DFT results

compound, space group, case, experimental value, functional, remark, result
BaFe2H6, -, "(10-11) film, about 9 Å thick (on the ordered crystal's own axes)", -, DFT (PBEsol), -, lattice constant a 4.507 Å; lattice constant b 12.70 Å; height between the outermost atoms 7.826 Å
triclinic Au5GaSn4, "P1, No. 1", "As incorporated on the Sn sublattice (site 2 of 4), 1 in 12", -, r2SCAN meta-GGA, -, lattice constant a 5.569 Å; lattice constant b 6.265 Å; lattice constant c 6.993 Å; mean distance from the doped site to its 7 nearest neighbours 2.924 Å; change in volume per atom -0.246 %
Sc5Ge3, P63/mcm, "Nb substituting for Sc (8-fold site), 10% Nb", -, r2SCAN meta-GGA, -, lattice constant a 7.923 Å; lattice constant c 5.789 Å; mean distance from the doped site to its 8 nearest neighbours 2.833 Å; change in volume per atom -2.236 %
rhombohedral RbDyO2, "R-3m, No. 166", "Hf incorporated on the Dy sublattice, 1 in 7", -, DFT (PBEsol), -, lattice constant a 3.445 Å; lattice constant c 19.32 Å; mean distance from the doped site to its 6 nearest neighbours 2.134 Å; change in volume per atom -0.946 %
Nb (columbium), -, "As on a lattice site, 3.12% As", -, r2SCAN meta-GGA, -, lattice constant a 3.295 Å; mean distance from the doped site to its 8 nearest neighbours 2.844 Å; change in volume per atom -0.609 %
rhombohedral AuBi2Te, "R-3m, No. 166", -, -, r2SCAN meta-GGA, -, lattice constant a 4.350 Å; lattice constant c 21.44 Å; density 10.53 g/cm³; mean distance to the nearest neighbour 3.002 Å; shortest distance between two atoms 2.911 Å
orthorhombic ZrAu3, "Pmmn, No. 59", -, "a = 4.802 Å (polycrystal, X-ray Rietveld refinement, on the paper's own axes)", r2SCAN meta-GGA, -, lattice constant a 4.842 Å; lattice constant b 6.129 Å; lattice constant c 4.922 Å; density 15.51 g/cm³; mean distance to the nearest neighbour 2.875 Å; shortest distance between two atoms 2.870 Å
tetragonal Sc2RuCo, "P4/mmm, No. 123", "Mn incorporated on the Co sublattice, 1 in 8", -, r2SCAN meta-GGA, -, lattice constant a 3.200 Å; lattice constant c 6.286 Å; mean distance from the doped site to its 8 nearest neighbours 2.820 Å; change in volume per atom 3.060 %
tetragonal La2MnPt4Si3, "P-4m2, No. 115", "Fe incorporated on the Mn sublattice, 1 in 4", -, r2SCAN meta-GGA, not the ground state, lattice constant a 4.301 Å; lattice constant c 10.04 Å; mean distance from the doped site to its 4 nearest neighbours 2.499 Å; change in volume per atom -0.374 %
monoclinic TaMoS2Se2, "P2/m, No. 10", -, -, r2SCAN+D3(BJ), -, lattice constant a 5.763 Å; lattice constant b 3.322 Å; lattice constant c 12.54 Å; density 6.901 g/cm³; mean distance to the nearest neighbour 2.465 Å; β of the conventional cell 90.09 °
tetragonal LaPd9In2, "P4/mmm, No. 123", -, -, r2SCAN meta-GGA, -, lattice constant a 4.098 Å; lattice constant c 12.05 Å
orthorhombic Nb5Ge2Sb, "Fmmm, No. 69", -, -, r2SCAN meta-GGA, -, lattice constant a 9.637 Å; lattice constant b 9.638 Å; lattice constant c 12.13 Å
monoclinic Mg2YGa4, "C2/c, No. 15", -, -, DFT (PBEsol), -, lattice constant a 16.26 Å; lattice constant b 5.788 Å; lattice constant c 5.809 Å; density 5.094 g/cm³; mean distance to the nearest neighbour 2.661 Å; β of the conventional cell 96.75 °
tetragonal MgLaZn2In, "I-4m2, No. 119", -, -, r2SCAN meta-GGA, -, lattice constant a 4.429 Å; lattice constant c 11.46 Å
monoclinic FeTa2S6, "C2/m, No. 12", -, -, r2SCAN+rVV10, -, lattice constant a 12.09 Å; lattice constant b 3.288 Å; lattice constant c 9.896 Å
PtPdTe3S, -, "Au incorporated on the Pt sublattice in a sheet, 1 in 4", -, r2SCAN+rVV10, -, lattice constant a 3.929 Å; height between the outermost atoms 7.973 Å; mean distance from the doped site to its 6 nearest neighbours 2.783 Å; change in area per atom 0.496 %